DFT results

r2SCAN gives tetragonal K2CoI4 in I-42m a maximum local magnetic moment of 2.48 μ_B, a magnetic polarization J of 0.12 T and a min(E_non-FM) − EFM of 1 meV per magnetic atom.
r2SCAN gives SrMnOS in P63mc a maximum local magnetic moment of 3.68 μ_B, a magnetic polarization J of 0.00 T and a min(E_non-FM) − EFM of -97 meV per magnetic atom.
r2SCAN+U gives tetragonal V2O(PO4) a maximum local magnetic moment of 1.92 μ_B, a magnetic polarization J of 0.65 T and an absolute value of the spin polarization at EF of 100 %. In experiments on V2O(PO4) (C2/c), the ordered moment is 1.4 μB (single crystal, for V, 4 K, single-crystal neutron diffraction). In experiments on VP0.5O2.5 (alloy, C2/c), the saturation moment per atom is 0.0775 μB (2 K, magnetisation).
PBE+U predicts that orthorhombic Cr2VWO8 in Immm has a maximum local magnetic moment of 2.43 μ_B, a magnetic polarization J of 0.64 T and a min(E_non-FM) − EFM of 11 meV per magnetic atom.
r2SCAN predicts that ScMnCo2 in P4/mmm has a maximum local magnetic moment of 3.10 μ_B, a magnetic polarization J of 0.98 T, an absolute value of the spin polarization at EF of 13 % and a min(E_non-FM) − EFM of 6 meV per magnetic atom.
r2SCAN predicts that FeV2Se4 in Cmmm has a maximum local magnetic moment of 3.48 μ_B, a magnetic polarization J of 0.00 T and an absolute value of the spin polarization at EF of 0.0 %.
r2SCAN+U predicts that MnFeO3 in R3 has a maximum local magnetic moment of 3.90 μ_B and a min(E_non-FM) − EFM of -132.6 meV per magnetic atom.
PBE predicts that Cr5MnAs2 in P-4m2 has a maximum local magnetic moment of 1.10 μ_B, a magnetic polarization J of 0.09 T and an absolute value of the spin polarization at EF of 15 %.
r2SCANh gives TlCrS2 in R-3m a maximum local magnetic moment of 2.88 μ_B, a magnetic polarization J of 0.42 T and a min(E_non-FM) − EFM of 1 meV per magnetic atom. Measurements on TlCrS2 (phase not stated) find a saturation moment per atom of 0.497 μB (powder, 3 K).
r2SCAN+U gives tetragonal Rb3U4O12 in P4mm a maximum local magnetic moment of 0.94 μ_B, a magnetic polarization J of 0.00 T and a min(E_non-FM) − EFM of -14 meV per magnetic atom.
r2SCAN predicts that orthorhombic Ti8Co16Ga3Ge4C2 in Fmmm has a maximum local magnetic moment of 1.18 μ_B, a magnetic polarization J of 0.45 T, an absolute value of the spin polarization at EF of 100 % and a min(E_non-FM) − EFM of 109 meV per magnetic atom.
PBE predicts that hexagonal Sr5Sb3 in P63/mcm has a maximum local magnetic moment of 0.05 μ_B, a magnetic polarization J of 0.03 T, an absolute value of the spin polarization at EF of 2 % and a min(E_non-FM) − EFM of 16 meV per magnetic atom.
r2SCAN gives tetragonal Ca5V4O9 in I4/mmm a maximum local magnetic moment of 2.15 μ_B, a magnetic polarization J of 0.00 T and a min(E_non-FM) − EFM of -168 meV per magnetic atom.
r2SCAN+rVV10 predicts that monoclinic Mn(NH2)2 in C2/c has a maximum local magnetic moment of 3.75 μ_B, a magnetic polarization J of 0.00 T and a min(E_non-FM) − EFM of -275.3 meV per magnetic atom.
r2SCAN gives hexagonal ordered FeSe0.5S0.5 in P-6m2 a maximum local magnetic moment of 3.28 μ_B, a magnetic polarization J of 0.00 T and an absolute value of the spin polarization at EF of 0.0 %.
r2SCAN+rVV10 predicts that monoclinic KCo3Te3 in C2/m has a maximum local magnetic moment of 1.95 μ_B, a magnetic polarization J of 0.00 T and a min(E_non-FM) − EFM of -11 meV per magnetic atom.
r2SCAN+U predicts that BiCoO3 in Pnma has a maximum local magnetic moment of 2.90 μ_B, a magnetic polarization J of 0.00 T and a min(E_non-FM) − EFM of -40 meV per magnetic atom. Measurements on BiCoO3 (tetragonal, P4mm) find an ordered moment of 2.93 μB (for Co, 300 K).
r2SCAN+U gives rhombohedral VO in R-3m a maximum local magnetic moment of 2.18 μ_B, a magnetic polarization J of 0.00 T and a min(E_non-FM) − EFM of -399.2 meV per magnetic atom.
PBE predicts that orthorhombic CsFe2O3(OH) in Ama2 has a maximum local magnetic moment of 3.12 μ_B, a magnetic polarization J of 0.00 T and a min(E_non-FM) − EFM of -681 meV per magnetic atom.
r2SCAN predicts that hexagonal LaNi3B2 in P6/mmm (remark: the magnetic order is undecided) has a maximum local magnetic moment of 0.13 μ_B, a magnetic polarization J of 0.07 T, an absolute value of the spin polarization at EF of 6 % and a min(E_non-FM) − EFM of 2 meV per magnetic atom.
PBE predicts that tetragonal PuZr2Si2Sb2 in I4/mmm has a maximum local magnetic moment of 5.34 μ_B, a magnetic polarization J of 0.44 T, an absolute value of the spin polarization at EF of 40 % and a min(E_non-FM) − EFM of 1 meV per magnetic atom.
PBE gives monoclinic KEuSiS4 in P21 a maximum local magnetic moment of 6.38 μ_B, a magnetic polarization J of 0.38 T, an absolute value of the spin polarization at EF of 100 % and a min(E_non-FM) − EFM of 2 meV per magnetic atom.
r2SCAN gives rhombohedral GdY2H4 in R-3m a maximum local magnetic moment of 7.08 μ_B, a magnetic polarization J of 0.90 T, an absolute value of the spin polarization at EF of 23 % and a min(E_non-FM) − EFM of 2 meV per magnetic atom.
PBEsol predicts that hexagonal La3Y3FePb2 in P-62m has a maximum local magnetic moment of 1.95 μ_B, a magnetic polarization J of 0.00 T, an absolute value of the spin polarization at EF of 0.0 % and a min(E_non-FM) − EFM of -47 meV per magnetic atom.